Simulation summary

FeB-type YNi by r2SCAN → V/N 20.1 Å³ per atom [expt.: volume 20.34 Å³/atom (diffraction)]
niobium boride NbB (space group R-3m, No. 166) by r2SCAN → V/N 11.9 Å³ per atom [expt.: NbB (Cmcm): volume 11.39 Å³/atom (diffraction)]
yttrium cobalt carbide Y2CoC (space group Immm, No. 71) by r2SCAN → V/N 20.5 Å³ per atom
yttrium gallium oxide Y3GaO6 (space group Cmc2_1, No. 36) by r2SCAN → V/N 13.3 Å³ per atom
Rb3SeF (space group Pm-3m) by r2SCAN+rVV10 → V/N 30.2 Å³ per atom
Na2MgSiO4 (space group Pc, No. 7) by r2SCAN → V/N 12.6 Å³ per atom [expt.: volume 12.65 Å³/atom (diffraction)]
CoPS (space group Pbca) by r2SCAN → V/N 13.3 Å³ per atom
Cs3Co2F9 (space group C2/c) by HSE06 → V/N 19.7 Å³ per atom
beta-PtO2 (space group Pnnm) by r2SCAN → V/N 10.7 Å³ per atom
Li2B2Se5 (space group Cmcm, No. 63) by HSE06+D3 → V/N 21.3 Å³ per atom [expt.: Li2B2Se5 (C2/c): volume 18.25 Å³/atom (diffraction)]
nickel palladium germanide NiPdGe (space group P4/nmm, No. 129) by r2SCAN → V/N 13.5 Å³ per atom
bismuth magnesium indium oxide BiMg2InO6 (space group R3, No. 146) by r2SCAN → V/N 11.8 Å³ per atom
rock-salt ScS (space group Fm-3m, No. 225) by r2SCAN → V/N 17.7 Å³ per atom [expt.: volume 17.23 Å³/atom (diffraction)]
Sr-Y-In compound SrYIn (space group Pnma, No. 62) by r2SCAN → V/N 34.4 Å³ per atom
Nb5Si3 (space group I4/mcm) by r2SCAN → V/N 16.1 Å³ per atom [expt.: volume 16.03 Å³/atom (diffraction)]
zirconium tungsten nitride Zr3WN4 (space group Pm-3m, No. 221) by r2SCAN → V/N 11.5 Å³ per atom
V-Cr-Ru compound V5Cr4Ru (space group P4/mmm, No. 123) by r2SCAN → V/N 12.8 Å³ per atom
KNa3Al4Si4O16 (space group P63) by r2SCAN+rVV10 → V/N 12.6 Å³ per atom [expt.: volume 13.02 Å³/atom (diffraction)]
sulvanite Cu3VS4 (space group P-43m) by r2SCAN+rVV10 → V/N 19.0 Å³ per atom [expt.: volume 19.59 Å³/atom (diffraction)]
thorium nickel germanide ThNiGe3 (space group P2/m, No. 10) by r2SCAN → V/N 18.9 Å³ per atom
Ag2CuAsS4 (space group I-42m, No. 121) by r2SCAN → V/N 21.0 Å³ per atom
terbium rhodium silicide Tb3Rh7Si4 (space group C2/m, No. 12) by r2SCAN → V/N 16.2 Å³ per atom
alpha-Fe2O3 by r2SCAN+U → V/N 10.1 Å³ per atom [expt.: volume 10.06 Å³/atom (diffraction)]
Mn-Ni-Ga compound MnNi3Ga (space group C2/c, No. 15) by r2SCAN → V/N 11.6 Å³ per atom